In experiments on TaLi3O4 (alloy, Fm-3m), the band gap is 4.65 eV. When monoclinic TaLi₃O₄ [Pm] is calculated with HSE06, the calculated E_gap is 2.02 eV.
Measurements on Hf3Ge2 (P4/mbm) find a band gap of 0 eV (metallic, no gap). When tetragonal Hf₃Ge₂ [P4/mbm] is calculated with r2SCAN+rVV10, the calculated E_gap is 0.00 eV.
We ran HSE12 on orthorhombic HgBeC₂N₄ [C222] and found that its calculated E_gap is 3.08 eV.
We ran PBEsol on orthorhombic Pt₃Fe₈Mn [Pmmm] (remark: not the ground state) and found that its calculated E_gap is 0.00 eV.
We ran B3PW91 on monoclinic Cr₂AlNaO₈ [C2/m] and found that its calculated E_gap is 3.94 eV.
We ran r²SCAN on rhombohedral Zn₂Cd₅S₆Se [R3m] and found that its calculated E_gap is 1.58 eV.
We ran PBEsol on ScFeC2 [P4/nmm] and found that its calculated E_gap is 0.00 eV.
We ran HSE06 on monoclinic Sn₃InAu₁₀Co₂ [Cm] (spins ferromagnetic) (remark: doubtful: it relaxed to a cell whose proportions differ from the given one's by over 8%) and found that its calculated E_gap is 0.00 eV.
When TiV2Mn [Fm-3m] (on the lattice of TiV2Mo) is calculated with MS0 (remark: doubtful), the calculated E_gap is 0.00 eV.
When β-O is calculated with LDA, the calculated E_gap is 1.00 eV.
When rhombohedral SnZrTiS₆ [R3̄] (R-3 order with 100% unlike pairs) is calculated with HSE06, the calculated E_gap is 1.07 eV.
When CaSc2O4 [Pnma] (at 5 GPa) is calculated with r²SCAN, the calculated E_gap is 4.01 eV.
We ran HSE06 on tetragonal ScSbS [P4/nmm] (remark: doubtful) and found that its calculated E_gap is 0.28 eV.
When GeSi10C5 [P3m1] (at 12 GPa) is calculated with vdW-DF3-opt2, the calculated E_gap is 0.00 eV.
We ran HSE06 on tetragonal TiTe [I4₁md] and found that its calculated E_gap is 0.00 eV.
We ran HSE06 on CsGdTe2 [P63/mmc] and found that its calculated E_gap is 1.72 eV.
We ran mBEEF on orthorhombic TaLa₃S₇ [Cmcm] (+3% biaxial strain in the (001) plane) and found that its calculated E_gap is 1.50 eV.
We ran r²SCAN on monoclinic ordered Sc₂Te₀.₅Se₂.₅ [C2] and found that its calculated E_gap is 1.21 eV.
We ran MS-B86bl on monoclinic Al₄GaSc₃N₈ [Cm] (+2% biaxial strain in the (010) plane, other dimensions held) and found that its calculated E_gap is 3.17 eV.
When triclinic Cd₃PbSe₂S₂ [P1] (Cm order with 54% unlike pairs) is calculated with DD-r2SCANH, the calculated E_gap is 2.11 eV.
We ran BLYP on monoclinic Ag₄Pd₂Ti [C2/m] and found that its calculated E_gap is 0.00 eV.
When VRu3 [Pm-3m] is calculated with HSE06, the calculated E_gap is 0.00 eV.
When unstrained MgWO4 (P2/c) is measured, the band gap is 4.95 eV (77 K, excitation threshold of thermally stimulated luminescence). We ran HSE06 on wolframite-type MgWO4 [P2/c] (-0.5% uniaxial strain along [010]) and found that its calculated E_gap is 4.89 eV.
We ran HSE06 on monoclinic Sn₂Cd₂PSb₃ [C2] (+1.2% biaxial strain in the (001) plane) and found that its calculated E_gap is 0.24 eV.
When Tl2MnSnTe4 [I-42m] is calculated with PBEsol+U, the calculated E_gap is 0.54 eV.
We ran BEEF-vdW on Mn6ZnSn [P-6m2] (on the lattice of Mn6ZnGe) and found that its calculated E_gap is 0.00 eV.
As measured, P (black phosphorus (orthorhombic), Cmce) has a band gap of 0.33 eV (4.4 K, scanning tunneling spectroscopy). We ran r2SCAN+D3(BJ) on rhombohedral P [R3̄m] (started as R-3m) and found that its calculated E_gap is 0.00 eV.
When unstrained GaCuS2 (I-42d) is measured, the band gap is 2.35 eV (powder, 295 K, diffuse reflectance). We ran r²SCAN on chalcopyrite GaCuS₂ [I4̄2d] (-2% uniaxial strain along [110]) and found that its calculated E_gap is 1.30 eV.
We ran HISS on cubic AlPd₄U [F4̄3m] and found that its calculated E_gap is 0.00 eV.
When K3Tl2AuO2Te [P-4m2] is calculated with r2SCAN+D3(BJ)-ATM, the calculated E_gap is 0.84 eV.
When hexagonal Al₃Co₂W₃ [P6̄2m] (-1.2% biaxial strain in the (11-20) plane) is calculated with HISS, the calculated E_gap is 0.00 eV.
When rhombohedral Hg₂Sn₂SeTe₃ [R3̄m] is calculated with MS-B86bl, the calculated E_gap is 0.00 eV.